trigonal Ga3AlSr4Si4H4 [P3m1] by DFT-HSE06 → computed band gap 0.80 eV
wurtzite BeSe [P6_3mc], +1.5% biaxial strain in the (0001) plane by rVV10 → computed band gap 3.31 eV; vs experimental value: unstrained BeSe (F-43m): band gap = 4.0 eV
orthorhombic Zn3CdS2Te2 [Cmm2], -1% biaxial strain in the (010) plane by rSCAN → computed band gap 1.09 eV
cubic TaMgO3 [Pm-3m] by DFT-PBE → computed band gap 0.00 eV
monoclinic SnGe2SiO8 [C2/m], +1% uniaxial strain along [001] by PBE+D3 → computed band gap 1.87 eV
orthorhombic Ru2Br3I3 [Amm2], -0.8% biaxial strain in the (100) plane by DFT-PBE → computed band gap 0.00 eV
orthorhombic MoWO6 [Amm2], at 6 GPa by HSE06@PBE → computed band gap 2.88 eV
trigonal ZnCdSSe [P3m1], +3% biaxial strain in the (11-20) plane by DFT-PBEsol → computed band gap 0.35 eV; vs experimental value: Cd0.5Zn0.5S0.5Se0.5 (wurtzite, P63mc): band gap = 2.45 eV (film, 300 K, optical transmission)
hexagonal CoTi [P-6m2] by revTPSS → computed band gap 0.00 eV; vs experimental value: CoTi (Pm-3m): band gap = 0 eV (a metal, no gap)
monoclinic MoWS4 [Pm], -2.4% biaxial strain in the (001) plane by PBE+D3(BJ) → computed band gap 0.00 eV; vs experimental value: unstrained MoWS4 (alloy, P63/mmc): band gap = 1.4 eV (photoluminescence at ambient conditions)
trigonal Sn2SSe3 [P3m1] by r2SCAN+rVV10 → computed band gap 0.78 eV
trigonal TiNbSe3Te [P3m1] by DFT-r2SCAN → computed band gap 0.00 eV
rhombohedral TiHf4C2N3 [R3m] by DFT-PBE → computed band gap 0.00 eV
orthorhombic Ge3SiO8 [Cmmm] by HSE06@PBE → computed band gap 4.28 eV
tetragonal VInPb2O6 [P4/mmm] by DFT-PBEsol → computed band gap 0.00 eV
c-BP by DFT-HSE06 → computed band gap 1.96 eV; vs experimental value: band gap = 2.0 eV (adamantine, 300 K)